Q: What does HSEsol give for AgCrS2 (silver chromium disulfide) (R3m) (alternating spin-up and spin-down (10-11) planes)?
A: The calculated E_gap is 1.65 eV.

Task: estimate the GW (G0W0@PBE) result for Mg4SSeTe2 (Pm) (at 1.5 GPa).
Answer: calculated E_gap 3.11 eV

Q: What does RPBE give for corundum-type indium sesquioxide?
A: The calculated E_gap is 1.30 eV.
As measured, it has an optical gap of 3.7 eV (corundum (α)).

Q: What does PBE give for LaLiNi (P-62m)?
A: The calculated E_gap is 0.00 eV.

Q: What does PBEsol give for Mo2TaW3 (Amm2) (under +4.5% shear between [100] and [001])?
A: The calculated E_gap is 0.00 eV.

Q: What does mBJ give for HgTe (F-43m)?
A: The calculated E_gap is 0.00 eV.
Experiment gives it a band gap of 0 eV (a semimetal, at an unstated temperature).

Q: What does r2SCAN give for C36 Co2Nb (5 GPa)?
A: The calculated E_gap is 0.00 eV.
Measurements on Co2Nb (MgCu2 type, Fd-3m) at ambient pressure find a band gap of 0 eV (a metal, no gap).

Q: What does HSE06 give for In8MoSSe6 (P3m1)?
A: The calculated E_gap is 0.00 eV.

Task: estimate the LDA result for C3Nb2SiTa2 (R3m) ([0001] axis strained by +1.5%, remaining dimensions unchanged).
Answer: calculated E_gap 0.00 eV

Task: estimate the HSE06@PBE result for a sheet of SSeW (+1.6% in-plane biaxial strain).
Answer: calculated E_gap 1.93 eV

Task: estimate the HSE06@PBE result for a sheet of SnS (tin(II) sulfide) (+3% in-plane biaxial strain).
Answer: calculated E_gap 1.90 eV

Task: estimate the HSE06@PBE result for rhombohedral caesium germanium chloride (R3m) ((0001) biaxial strain, ε = +1.5%).
Answer: calculated E_gap 2.91 eV

Q: What does r2SCAN give for B4N3P (P3m1)?
A: The calculated E_gap is 0.00 eV.

Task: estimate the r2SCANh+D4 result for Mg5Zn3O8 (R3m) (-2.25% biaxial strain in the (0001) plane).
Answer: calculated E_gap 4.15 eV

Q: What does WC give for Na2H2OS (Pm) (-0.8% uniaxial strain along [001])?
A: The calculated E_gap is 3.06 eV.

Task: estimate the PBEsol result for ordered PbNb0.5Ta0.5O3 (P4/mmm).
Answer: calculated E_gap 0.00 eV

Task: estimate the PBE result for galena (PbS) (Fm-3m).
Answer: calculated E_gap 0.47 eV
In experiments on it, the band gap is 0.41 eV (direct).

Q: What does PW91 give for NaLaTi2O6 (sodium lanthanum titanate) (Fm-3m)?
A: The calculated E_gap is 1.83 eV.

Task: estimate the PBE result for ordered Ga0.2Al0.8As (R3m).
Answer: calculated E_gap 1.12 eV

Task: estimate the HSE06@PBE result for ZrGeO4 (zirconium germanate) (Cmmm) (in the unit cell of ZrSiO4).
Answer: calculated E_gap 3.53 eV

Task: estimate the HSE06 result for Cu2O (Pn-3m).
Answer: calculated E_gap 2.05 eV
In experiments on it, the band gap is 2.17 eV (cuprite).

Q: What does GFN1-xTB (tight binding) give for MoS8VW2 (Pmm2) ((010) biaxial strain, ε = +1.5%)?
A: The calculated E_gap is 0.00 eV.

Task: estimate the HSE06@PBE result for N8Pb3Si3 (R3).
Answer: calculated E_gap 1.26 eV

Q: What does PBE0@PBE give for AlGa2P3 (P3m1)?
A: The calculated E_gap is 2.93 eV.